Calculated properties

compound  symmetry  system  method  remark  result  observed
spinel CuRh2S4  Fd-3m  -  DFT-r2SCAN  -  atomic volume 16.8 Å³ per atom  volume = 16.76 Å³/atom (diffraction)
Sc12V8C19  R-3m  pH: 7  a Pourbaix diagram (r2SCAN, with tabulated energies of ions and oxides)  -  Gibbs free energy relative to the stable Pourbaix phases at 0 V and pH 7 1.84 eV per atom; fraction of non-O, non-H atoms dissolved or released as gas at pH 7 and 0 V 49 %; volume of oxygen-bearing solid decomposition products relative to the original volume at 0 V and pH 7 1.3  -
delta-LiAlO2  -  -  DFT-r2SCAN  -  calculated minimum direct band gap 7.38 eV  -
HfO2  Pnma  -  DFT-r2SCAN  -  atomic volume 14.1 Å³ per atom  HfO2 (P21/c): volume = 11.53 Å³/atom (diffraction)
Co2NiBeSi4  R-3m  -  DFT-r2SCAN  -  modulus of rigidity (G) 98 GPa; E 251 GPa  -
D022 HfAl3  I4/mmm  -  DFT-r2SCAN  -  atomic volume 17.0 Å³ per atom  -
ordered Ge0.1Si0.9  I-4  -  DFT-r2SCAN  -  bulk modulus B 95 GPa  -
W2Re3O2N8H5  Cm  -  r2SCAN+rVV10  -  energy above the lowest-energy combination of other phases 7 meV atom⁻¹  -
Hf2GeO6  C2/c  -  PBE0  -  calculated minimum direct band gap 6.48 eV; crystallographic density Dx 8.95 g/cc; energy above the lowest-energy combination of other phases 36 meV atom⁻¹  -
(111) Cs2SrI4 surface  Pbam  -  DFT-r2SCAN  -  surface energy per unit area 0.15 J m⁻²  -
AgCu2TaTe4  P-42m  -  DFT-r2SCAN  -  atomic volume 28.6 Å³ per atom  -
W7N8  Ama2  -  DFT-r2SCAN  -  ΔHf -0.20 eV per atom  -
Ti2Au2C  P-3m1  -  DFT-r2SCAN  with spin-orbit coupling  energy above the lowest-energy combination of other phases 55 meV atom⁻¹  -
K2Li2Zn3S5  I-4  -  DD-RSH-CAM with spin-orbit coupling  -  calculated electronic band gap 4.80 eV  -
TlIrS2  R-3m  -  DFT-r2SCAN  -  atomic volume 20.5 Å³ per atom  -
BiIn2O3F3  P21/c  -  r2SCAN+rVV10  -  net spin moment 0.00 μB per atom  -